First-principles data

compound & symmetry & system & functional & remark & static dielectric constant ε$_{0}$ & experiment \\
\hline
calcium magnesium oxide Ca$_{3}$MgO$_{4}$ & Cmmm, No. 65 & +1.6% strain along [001], no Poisson relaxation & r2SCAN+D3(BJ) & - & 19 & Ca3MgO4 (alloy, Fm-3m): static permittivity = 10 (film, 15 nm, capacitance-voltage) \\
Na$_{2}$HOCl & P2$_{1}$/m, No. 11 & - & GGA-PBEsol & - & 7 & - \\
Ba$_{2}$H$_{3}$Br & P$\bar{3}$m1, No. 164 & under +1.5% shear between [11$\bar{2}$0] and [1$\bar{1}$00] & GGA-PBEsol & - & 11 & - \\
potassium sodium vanadium selenide KNa$_{2}$VSe$_{4}$ & I$\bar{4}$2m, No. 121 & - & GGA-PBEsol & doubtful & 12 & - \\
sodium aluminum iodide NaAlI$_{4}$ & I$\bar{4}$, No. 82 & in the unit cell of CuAlI$_{4}$ & r²SCAN & - & 5 & - \\
rhombohedral perovskite LaAlO$_{3}$ & - & under +0.75% shear between [1$\bar{1}$00] and [11$\bar{2}$0] & GGA-PBEsol & - & 27 & unstrained LaAlO3 (rhombohedral, R-3c): static permittivity = 23.7 (polycrystal, orientational average, capacitance) \\
CsKGeCl$_{6}$ & F$\bar{4}$3m, No. 216 & - & GGA-PBEsol & - & 9 & - \\
gamma-Si3N4 & Fd-3m & +3.6% shear strain between [001] and [110] & GGA-PBEsol & - & 13 & unstrained Si3N4 (amorphous): static permittivity = 7 (low-frequency) \\
Ba2SiSe4 & P21/m & - & GGA-PBEsol & - & 15 & - \\
cesium beryllium arsenide Cs$_{4}$BeAs$_{2}$ & R$\bar{3}$m, No. 166 & in the unit cell of Cs$_{4}$BeP$_{2}$ & r2SCAN+D3(BJ)-ATM & - & 8 & - \\
BaZnOSe & P63mc & on the lattice of BaZnOS & GGA-PBEsol & - & 11 & - \\
InAl$_{4}$As$_{2}$Sb$_{3}$ & Cm, No. 8 & - & GGA-PBEsol & doubtful & 14 & - \\
Y2AlInO6 & P21/c & on the lattice of Sc2AlInO6 & GGA-PBEsol & - & 15 & - \\
cesium silver titanium sulfide Cs$_{2}$Ag$_{2}$TiS$_{4}$ & C222, No. 21 & - & GGA-PBEsol & - & 10 & - \\
B4PAsSb2 & I-42m & - & GGA-PBEsol & doubtful & 11 & - \\
Ba$_{2}$Bi$_{2}$O$_{2}$S$_{3}$ & C2/m, No. 12 & biaxial ε$_{∥}$ = -2.25%, (100) plane & r²SCAN & - & 42 & - \\